Computed values

AlCoLa2O6 [#123]
functional: SevenNet-0 (machine-learned potential)
mean atomic volume: 11.4 Å³ per atom

Hf2N [P42/mnm], +2% biaxial strain in the (001) plane
functional: PBEsol
length of lattice vector a: 5.393 Å
cell parameter along the c axis: 3.190 Å
ρ: 13.28 g cm⁻³
⟨dNN⟩: 2.225 Å
distance from hafnium to the closest atom in its first coordination shell: 2.225 Å
distance from Hf to its farthest first-shell neighbor: 2.262 Å

AuInSn3 [#9], [001] axis strained uniaxially by -0.5%
functional: PBE
electronic density of states near the Fermi level (within about 0.2 eV): 0.398 states/eV per atom
energy difference ΔE with respect to the unstrained lattice: 0.108 meV atom⁻¹
uniaxial tensile stress (negative in compression): -0.255 GPa

PtSn4 [#68]
functional: PET-OMat-S (machine-learned potential)
mean atomic volume: 24.8 Å³ per atom
expt.: volume = 23.39 Å³/atom (diffraction)